Computed values

1. cubic Fe15Pt (Pm-3m): r2SCAN meta-GGA volume 12.0 Å³/atom
2. SrS3 (Aea2): HSE06 hybrid DFT computed least direct gap 2.07 eV
3. orthorhombic U3Co2Si7 (Cmmm), no spin: r2SCAN meta-GGA formation energy -0.38 eV/atom
4. tetragonal SrIr4B4 (P4_2/n): r2SCAN meta-GGA logarithmic mean energy of the phonons that couple in r2SCAN 19.0 meV, London penetration depth without defects in r2SCAN 86 nm, coherence length without defects in r2SCAN 63 nm, spread of the superconducting gap over the Fermi surface in r2SCAN 38 %, product of λ and the phonons' mean square energy in r2SCAN 671 meV²
5. triclinic Sr3VO6 (P-1): r2SCAN meta-GGA density 4.40 g/cm³, energy above competing phases 245 meV/atom, cohesive energy 5.41 eV/atom, states at Fermi level 0.36 per eV per atom
6. orthorhombic ZrFeCo (Imma): the RPA on formation and cohesion (on r2SCAN's orbitals) cohesive energy by the RPA 5.04 eV per atom
7. FeCoAs4 (P2/m): r2SCAN meta-GGA (remark: the magnetic order is undecided) largest atomic moment 0.81 μB, magnetisation 0.00 T, size of the spin polarisation at Fermi level 17 %, lead of parallel spins over the best other order -4 meV per magnetic atom
8. rhombohedral Mg2SeS (R-3m): AFQMC on cohesion (against r2SCAN) correction by AFQMC to the cohesive energy 0.03 eV per atom
9. tetragonal BaCu2O2 (I4_1/amd): r2SCAN meta-GGA formation energy -1.50 eV/atom
10. Mg3Se2S (P-3m1): HSE06 hybrid DFT computed band gap 2.81 eV
11. orthorhombic Zn3CrN4 (Pmn2_1): r2SCAN+DMFT at 600 K magnetic ions' share of the states at the poorer edge of the gap by DMFT, taken as 0 if there is no gap or a wide band sets it 0.00 %
12. orthorhombic Ni2RhP (Cmcm): r2SCAN meta-GGA density 9.06 g/cm³, energy above competing phases 49 meV/atom, cohesive energy 5.02 eV/atom, states at Fermi level 0.64 per eV per atom
13. Mn4Al11 (P-1), j: 0.57, double counting: fixed, bands: pbesol, kelvin: 600: PBEsol+DMFT at 600 K with J = 0.57 eV and a fixed double counting, paramagnetic paramagnet's gap by DMFT 0.0 eV, mass enhancement by DMFT 2.01, electronic heat capacity coefficient γ by DMFT, per formula unit 50.1 mJ/(mol K²), paramagnet's largest lasting local moment along one axis by DMFT 0.97 μB, largest instantaneous local moment along one axis by DMFT 2.06 μB
14. monoclinic Ag2Mn2Fe(PO4)3 (C2): r2SCAN+U computed band gap 0.96 eV
15. α-Pt2Si: r2SCAN meta-GGA volume 15.4 Å³/atom; vs observed: volume = 15.49 Å³/atom (diffraction)
16. monoclinic BaW2O6 (C2/m), (13-2) surface: r2SCAN meta-GGA surface energy 0.68 J/m2
17. Ca2TeO5 (C2/c): r2SCAN meta-GGA density 4.50 g/cm³, energy above competing phases 8 meV/atom, cohesive energy 4.95 eV/atom
18. ScMgIn (P-62m), (11-20) surface: r2SCAN meta-GGA surface energy 1.12 J/m2
19. CsCl-type MnZn: the RPA on formation and cohesion (on r2SCAN's orbitals) cohesive energy by the RPA 1.89 eV per atom
20. monoclinic Ba5Ru2O9(O2) (C2/c): HSE06 hybrid DFT computed band gap 2.71 eV
21. hexagonal RbAuTe (P6_3/mmc): r2SCAN+rVV10 relative energy of the half-Heusler form 390 meV per atom
22. rhombohedral NaSnS2 (R-3m), compare: mixture: BEEF-vdW against the same mixture relaxed again energy in BEEF-vdW above the mixture of its competing phases 71 meV per atom
23. half-Heusler TaCoSn: r2SCAN meta-GGA bulk modulus 180 GPa
24. monoclinic KBiP2S6 (P2_1): r2SCAN+rVV10 computed band gap 2.51 eV; vs observed: band gap = 2.3 eV (powder, 295 K, UV-vis diffuse reflectance)